Mn2RuSi [#119] | r2SCAN meta-GGA | volume 12.9 Å³ per atom
hexagonal La2O2S [#164] | HSE06 hybrid DFT | volume 19.7 Å³ per atom [observed: volume = 19.70 Å³/atom (diffraction)]
AgZn2AlTe4 [I-42m] | r2SCAN+rVV10 | volume 29.2 Å³ per atom
rock salt BrNa | r2SCAN+rVV10 | volume 25.7 Å³ per atom [observed: volume = 26.64 Å³/atom (diffraction)]
Co3GeNi8O32P8 [#1] | r2SCAN+U | volume 11.1 Å³ per atom
Cu2O15V6 [#2] | r2SCAN meta-GGA | volume 11.6 Å³ per atom
Be5Co3 [#229] | r2SCAN meta-GGA | volume 8.3 Å³ per atom
BaIrGa3 [Imma] | r2SCAN meta-GGA | volume 22.2 Å³ per atom
fergusonite LuO4Ta [#15] | r2SCAN meta-GGA | volume 11.8 Å³ per atom [observed: LuO4Ta (P2/c): volume = 11.92 Å³/atom (diffraction)]
Au16InY15 [#225], spin polarisation off | r2SCAN meta-GGA | volume 22.9 Å³ per atom
AlMnNi6 [#225] | r2SCAN meta-GGA | volume 11.1 Å³ per atom
MnPd3 [#123] | r2SCAN meta-GGA | volume 14.8 Å³ per atom [observed: MnPd3 (I4/mmm): volume = 14.83 Å³/atom (diffraction)]
CN2Na2 [#12] | r2SCAN meta-GGA | volume 12.7 Å³ per atom
ordered AgAlTe0.5S1.5 [#5] | r2SCAN meta-GGA | volume 23.3 Å³ per atom
BiErTe3 [#160] | r2SCAN+rVV10 | volume 34.0 Å³ per atom
GaAl7N8 [Cm] | r2SCAN meta-GGA | volume 10.5 Å³ per atom